DFT results

tetragonal Hg₂SiSe₄ [I4̄] by r2SCAN => harmonic average of the effective mass of holes over crystal directions 0.783 mₑ, maximum zone-centre phonon frequency ω_max of the modelled cell 418.9 cm-1
cubic beryllium mercury sulfide Be₃HgS₄ [P4̄3m] by PBEsol => K_0 86 GPa
trigonal Sr-La-Pt-Zn compound SrLaPt₂Zn₂ [P3̄m1] by r2SCAN => heat of formation -0.87 eV atom⁻¹
Si2GeSn [Fmm2], +1.5% uniaxial strain along [001], other dimensions held by r2SCAN => mean nearest-neighbour distance 2.459 Å, shortest Ge nearest-neighbour distance 2.438 Å, first-shell Ge bond distance (max.) 2.607 Å
rhombohedral silver lanthanum oxide AgLaO₂ [R3̄m] by WC => lowest optical phonon frequency at Γ (imaginary shown as negative) 86.15 cm-1
cubic manganese disilicide (MnSi₂) [Fm3̄m] by PBEsol => K_0 140 GPa
trigonal ordered Rb₀.₅K₂.₅P [P3m1], biaxial ε_∥ = -1.5%, (0001) plane by PBEsol => calculated band gap 0.20 eV
tetragonal Ga₂AlAsSb₂ [I4̄m2] by r2SCAN => lowest optical phonon frequency at Γ (imaginary shown as negative) 67.17 cm-1
V4Se3S5 [Cm] by rVV10 => energy of mixing ΔE_mix (reference states: VSe₂ and VS₂, both in space group R3̄m) -3.362 meV/atom, Poisson's ratio from the Hill-averaged bulk and shear moduli 0.281
SrZrPbO5 [P-1] by HSE06 => calculated smallest direct gap 2.728 eV
W2RuCu [Cmmm] by PBEsol => polycrystalline longitudinal sound velocity 5.357 km/s, speed of sound (shear waves, polycrystal) 2.760 km/s, θ_D^el 381.3 K
cubic Mg-Cu-Ga compound MgCu₂Ga [Fm3̄m] by HSE06 => DOS within ~0.2 eV of E_F 0.172 states/eV per atom, mean Fermi speed 15.30 10⁵ m/s
rhombohedral Nb-Ta-V compound Nb₂TaV₃ [R3̄m] by PBEsol => calculated band gap 0.00 eV
orthorhombic cesium gold cadmium telluride CsAuCdTe₂ [Cmme] by HSE06 => volume per atom 38.3 Å³ per atom
Mg3Ga [Pm-3m] by PBEsol (remark: without LO-TO splitting) => top zone-centre optical mode 275 cm-1
tetragonal GaAlNAs [P4̄m2] by LDA => heat of formation -0.48 eV atom⁻¹
cubic Ti-Ni compound TiNi₂ [Fd3̄m] by PET-OMat-S (machine-learned potential) => maximum zone-centre phonon frequency ω_max of the modelled cell 409.0 cm-1
cubic Laves phase MgZn₂ by MS0 => volume per atom 16.0 Å³ per atom [observed: MgZn2 (P63/mmc): volume 16.23 Å³/atom (diffraction)]
rhombohedral Ta-Co-Ni compound Ta₂Co₃Ni [R3̄m] by SevenNet-l3i5 (machine-learned potential) => heat of formation -0.27 eV atom⁻¹
trigonal AcHgO₆I [P312], +3% (101̄0) biaxial strain, out-of-plane dimension fixed by PBEsol => strain energy per atom 18.36 meV/atom, mean in-plane stress (negative in compression) 5.881 GPa
GaAl2P2Sb [I-4m2] by PBEsol => single-crystal elastic constant C13 53.76 GPa, single-crystal elastic constant C33 110.5 GPa, single-crystal elastic constant C44 48.55 GPa, Poisson's ratio from the Hill-averaged bulk and shear moduli 0.269, Vickers hardness (empirical model) 5.987 GPa, polycrystalline longitudinal sound velocity 5.814 km/s
BaScAl [P4/nmm] by PBEsol => DOS within ~0.2 eV of E_F 0.832 states/eV per atom, G_H 15.32 GPa, Hill-averaged Young's modulus 39.32 GPa, single-crystal elastic constant C11 55.53 GPa, single-crystal elastic constant C12 11.58 GPa, single-crystal elastic constant C13 23.81 GPa
orthorhombic CaGa₂S₂Se₂ [Cccm] by PBEsol => CBM effective mass 0.43 mₑ
Ge5HfN8 [R-3m] by HSE06 => calculated band gap 2.26 eV
orthorhombic Mg-Pd compound MgPd₅ [Cmmm], biaxial ε_∥ = +2.4%, (001) plane by HSE06 (remark: without LO-TO splitting) => top zone-centre optical mode 252 cm-1
monoclinic ordered Rb₂Se₀.₅S₂.₅ [Cm] by r2SCAN => lowest optical phonon frequency at Γ (imaginary shown as negative) 45.40 cm-1, mean electronic dielectric constant ε_∞ 3.727, orientationally averaged refractive index in the long-wavelength limit 1.930
orthorhombic Ti-Nb-Zn compound TiNbZn [Imm2], in the TiNbAl lattice by PBEsol => DOS within ~0.2 eV of E_F 0.738 states/eV per atom, mean Fermi speed 3.402 10⁵ m/s, orientationally averaged unscreened plasma frequency 3.864 eV, ⟨ρλ⟩ (orientational average) 12.84 10⁻¹⁶ Ω m²
GaAlP2 [P-4m2], at 4.5 GPa by PBEsol => volume per atom 19.4 Å³ per atom
chalcopyrite CdSnP2 [I-42d], +3% shear strain between [110] and [001] by r2SCAN (remark: without LO-TO splitting) => top zone-centre optical mode 346 cm-1
monoclinic vanadium bismuth oxide VBiO₅ [C2/c], biaxial ε_∥ = +0.75%, (001) plane by PBEsol (remark: doubtful) => mean electronic dielectric constant ε_∞ 5.106, orientationally averaged refractive index in the long-wavelength limit 2.260
orthorhombic lead aluminum tin oxide PbAl₂SnO₆ [Amm2] by r2SCAN => heat of formation -2.25 eV atom⁻¹
tetragonal Sc-Au-Zn-Ga compound Sc₂Au₄ZnGa [P4/mmm] by r2SCAN => density ρ 12.00 g cm⁻³, mean nearest-neighbour distance 2.828 Å, lattice parameter a 4.590 Å, lattice parameter c 6.656 Å, avg. NN distance at the Au site (8 neighbors) 2.835 Å